Q: What does DFT-r2SCAN give for trigonal Bi2SeS2 (P-3m1)?
A: The formation energy is -0.39 eV/atom.

Task: estimate the r2SCAN+rVV10 result for monoclinic NbVS4Br4 (C2).
Answer: magnetic moment 0.00 μB/atom

Task: estimate the r2SCAN+rVV10 result for monoclinic Li2ZnSe2 (P2/m).
Answer: static dielectric constant 17.4

Task: estimate the r2SCAN+rVV10 result for Ga2S3 (C2/c).
Answer: volume 21.9 Å³/atom
In the lab, Ga2S3 (Cc) shows a volume of 21.34 Å³/atom (294 K, diffraction).